{"formula": "Bi2Te3", "sg": "R-3m", "experimental value": "band gap = 0.15 eV (tellurobismuthite)", "xc": "GW (G0W0 from PBE)", "calculated energy gap [eV]": 0.46}
{"formula": "stishovite (SiO₂)", "experimental value": "optical gap = 8.75 eV (single crystal, 290 K, optical absorption threshold)", "xc": "DFT-LDA", "calculated energy gap [eV]": 5.43}
{"formula": "tetragonal BaSrMn₂O₆", "sg": "P4/mmm, #123", "case": "on the lattice of BaSrTa2O6", "xc": "GGA-PBE", "net magnetization [Bohr magnetons per atom]": 0.67}
{"formula": "tetragonal NbSiAs", "sg": "P4/nmm, #129", "xc": "r2SCAN meta-GGA", "DOS within ~0.2 eV of E_F [states/eV per atom]": 0.184, "VRH shear modulus G [GPa]": 95.92, "Hill-averaged Young's modulus [GPa]": 239.9, "single-crystal elastic constant C11 [GPa]": 303.8, "single-crystal elastic constant C12 [GPa]": 89.81, "single-crystal elastic constant C13 [GPa]": 83.65}
{"formula": "tetragonal AlBN₂", "sg": "P-4m2, #115", "case": "+1% biaxial strain in the (110) plane", "xc": "GGA-PBEsol", "lowest zone-centre optic mode frequency (negative when imaginary) [1/cm]": 416.2, "average ε_∞": 4.889, "isotropically averaged refractive index n(λ → ∞)": 2.211}
{"formula": "rhombohedral TaNb₂VC₃", "sg": "R3m, #160", "xc": "BLYP", "calculated energy gap [eV]": 0.00}
{"formula": "Bi₃SbTe₆", "case": "2D slab, +1.5% biaxial strain in its plane", "xc": "GGA-PBEsol", "avg. NN distance r_NN [Å]": 3.050, "vertical distance between the top and bottom atoms [Å]": 7.363, "shortest Bi–neighbor distance in the first coordination shell [Å]": 3.035, "maximum first-shell bond length around bismuth [Å]": 3.248}
{"formula": "hexagonal TaW₂ReS₈", "sg": "P-6m2, #187", "xc": "TPSS", "net magnetization [Bohr magnetons per atom]": 0.05}